compound, symmetry, case, method, remark, result, measured
LiSbTeO6, "R3, #146", -, DFT-HSE06, -, calculated smallest direct gap 3.24 eV, -
CaGa2As2, "R-3m, #166", -, DD-r2SCANH with spin-orbit coupling, -, calculated E_g 0.47 eV, -
Sr4CaO(O2)4, "I4/mmm, #139", -, DFT-HSE06, -, calculated E_g 4.23 eV, -
Ti2CH, "R-3m, #166", -, DFT-r2SCAN, -, magnetic moment per atom 0.00 μB per atom, -
AgAuBr4, "I4/mcm, #140", -, optB86b-vdW, -, magnetic moment per atom 0.00 μB per atom, -
SnSe, "Ama2, #40", -, DFT-r2SCAN, -, mean atomic volume 28.4 Å³/atom, SnSe (Fm-3m): volume = 27.27 Å³/atom (diffraction)
CuInSnSe4, I-4, -, r2SCAN with spin-orbit coupling, -, fraction of the CBM spin texture along a single axis (r2SCAN) 50 %; CBM spin splitting (r2SCAN) 1 meV; r2SCAN spin splitting at the valence band maximum 0.000 meV; Δ_SO (r2SCAN+SOC) 0.180 eV; Rashba coupling strength α_R at the bottom of the conduction band in r2SCAN 0.17 eV Å, -
Cs4NaBi2, "R-3m, #166", -, r2SCAN+rVV10, -, E_f -0.52 eV/atom, -
Si10N13, P-6, -, "r2SCAN+rVV10 with independent particles and HSE06's gap, where absorption reaches 1 per μm", "by direct transitions alone, 0.30 eV above the indirect gap", optical absorption edge taken at α = 1 μm⁻¹ 5.60 eV, -
Cs3Na2SnAs3, "P-62m, #189", -, r2SCAN+rVV10, -, density ρ 3.98 g cm⁻³; formation energy ΔE_cp relative to the most competing phases 98 meV per atom; E_coh 2.46 eV/atom, -
Nb2Pd, "Fmmm, #69", -, r2SCAN+rVV10, -, magnetic moment per atom 0.00 μB per atom, -
KCu2S2, I4/mmm, "wavelength: 1494, thickness: 10", r2SCAN+rVV10, -, plasma energy (minimum over polarisation directions) 1.40 eV; ratio of the second-largest to the largest principal plasma energy 1; width of the transparency window above the lowest plasmon 0.50 eV; optical reflectance for 1494 nm light 74 %; plasmonic quality factor −ε_1/ε_2 at 1494 nm 2.79; CIE L* 53, -
RbMoO3, "Pm-3m, #221", -, DFT-r2SCAN, -, mean atomic volume 12.5 Å³/atom, -
ScTaS4, "C2, #5", -, DFT-r2SCAN, -, density ρ 4.35 g cm⁻³, -
CsVO3, Pbcm, -, r2SCAN+rVV10, -, pressure dependence of the mean index of refraction d⟨n⟩/dP 24.39 10⁻³ per GPa; maximum stress-optic coefficient 8.9 per TPa; maximum M_2 (longitudinal acoustic mode) 31.59 10⁻¹⁵ s³/kg; maximum Brillouin figure of merit n⁷p²/(ρv) 440.2 10⁻⁹ m² s/kg, -
CsTlPo4, "P4/mmm, #123", -, DFT-PBE, -, density ρ 7.17 g cm⁻³; E_coh 2.38 eV/atom; Fermi-level density of states 0.42 per eV per atom, -
Fr3CuSi4, "Pmmn, #59", temperature: 300, "Boltzmann equation in PET-MAD, on a structure that the potential relaxed and DFT didn't", -, "direction-averaged lattice thermal conductivity at 300 K from the phonon BTE with a machine-learning interatomic potential 0.54 W m-1 K-1; maximum directional lattice thermal conductivity κ_lat at T = 300 K (BTE with MLIP force constants) 1.17 W m-1 K-1; MLIP-BTE phonon thermal conductivity at 300 K, minimised over all directions 0.21 W m-1 K-1; anisotropy factor κ_lat(max)/κ_lat(min) at T = 300 K from the BTE with MLIP force constants 5.58; MLIP-BTE average κ_lat at 300 K with no isotope scattering 0.55 W m-1 K-1; average phonon broadening relative to mode frequency at 300 K from the BTE with a machine-learning force field 5.0 %", -
LiAlC, "Pnma, #62", -, "an independent-particle absorption spectrum (r2SCAN, shifted to HSE06's gap)", -, ε_∞ (IPA) 6.52; long-wavelength birefringence in the independent-particle approximation 0.125; static refractive index in the independent-particle approximation 2.55; difference in optical absorption threshold between polarizations 0.57 eV; calculated absorption onset relative to the band gap 1.02 eV, -
Sr3Al2As4, C2/c, -, r2SCAN+rVV10, -, density ρ 4.27 g cm⁻³; formation energy ΔE_cp relative to the most competing phases -42 meV per atom; E_coh 4.01 eV/atom, "density = 4.259 g/cm³ (monoclinic, 200 K, from X-ray cell)"
MAX-phase Cr2GaN, -, -, r2SCAN+rVV10, -, density ρ 6.77 g cm⁻³; formation energy ΔE_cp relative to the most competing phases 31 meV per atom; E_coh 4.33 eV/atom; Fermi-level density of states 0.48 per eV per atom, "density = 6.82 g/cm³ (hexagonal, calculated from lattice parameters)"
RhPS4, "C2/m, #12", -, derived from perturbation theory for the dielectric response (r2SCAN), -, difference between the in-plane principal refractive indices 0.025, -
Ca3GeN, "Pm-3m, #221", -, DFT-r2SCAN, -, mean atomic volume 22.0 Å³/atom, volume = 21.53 Å³/atom (diffraction)
Zn2(BO3)(OH), P21, -, a fit to the RPA's screening (on r2SCAN's bands), -, reciprocal screening length 1.38 Å⁻¹, -
Li3Rh, Fm-3m, -, DFT-r2SCAN, -, density ρ 3.84 g cm⁻³; formation energy ΔE_cp relative to the most competing phases 94 meV per atom; Fermi-level density of states 0.22 per eV per atom, -
Rb2ZrO3, Cmcm, -, r2SCAN+rVV10, -, electron band mass 0.47 m_e, -
SrSn2, "P6_3/mmc, #194", -, DFT-r2SCAN, -, calculated E_g 0.00 eV, -
Li3Hg3Nb2O4, "P-3m1, #164", -, DFT-r2SCAN, -, logarithmic moment ω_log of the Eliashberg spectral function at the r2SCAN level 4.6 meV; r2SCAN London penetration depth λ_L in the clean limit 55 nm; clean-limit coherence length (r2SCAN) 3736 nm; λ⟨ω²⟩ 55 meV², -
K2SnF6, "P-31c, #163", -, PBE0, -, mean atomic volume 19.3 Å³/atom, -
Ba2CrS2Br2, "I4/mmm, #139", -, r2SCAN+rVV10, -, E_f -2.06 eV/atom, -
rock salt PaC, -, -, DFT-r2SCAN, -, magnetic moment per atom 0.00 μB per atom, -
ThCoBi, "F-43m, #216", -, DFT-r2SCAN, -, E_f -0.44 eV/atom, -
As8O11, "P1, #1", -, DFT-r2SCAN, -, calculated E_g 2.16 eV, -